Simulation summary

## Ge2SeTe, sheet, +1% biaxial strain in its plane
rev-vdW-DF2 results
CBM depth below vacuum: 3.89 eV

## ordered Cd₀.₂Zn₀.₈S (I4̄m2, #119)
DFT-HSE06 results
calculated minimum direct band gap: 2.871 eV
measured: Cd0.2Zn0.8S (alloy, F-43m): band gap = 3.25 eV (film, 190 nm, optical absorption)

## YInGa₂O₆ (R3, #146)
MACE-MPA-0 (machine-learned potential) results
lowest optical phonon frequency at Γ (imaginary shown as negative): 129.0 cm⁻¹

## NbMoSe₃S (P3m1, #156)
DFT-PBEsol results
density of states at the Fermi level: 0.509 states/eV per atom

## ordered MoS₁.₅Se₀.₅ (P3m1, #156)
GFN1-xTB (tight binding) results
remark: doubtful: it relaxed to a cell whose proportions differ from the given one's by over 8%; without LO-TO splitting
highest phonon wavenumber at q = 0 (without LO–TO splitting): 398 cm⁻¹

## Na (P63/mmc)
DFT-PBE results
lattice parameter a: 3.710 angstrom
unit cell dimension c: 6.230 angstrom
density ρ: 1.028 g/cm3
mean distance to the closest neighbouring atom: 3.710 angstrom
measured: a = 3.767, c = 6.154 Å (α), density = 1.009 g/cm³ (hcp, 5 K, X-ray)

## InAlO₃ (R3m, #160)
DFT-PBE results
low-frequency dielectric constant: 10.6

## PtO₂, two-dimensional crystal
HSE06@PBE results
IP: 8.04 eV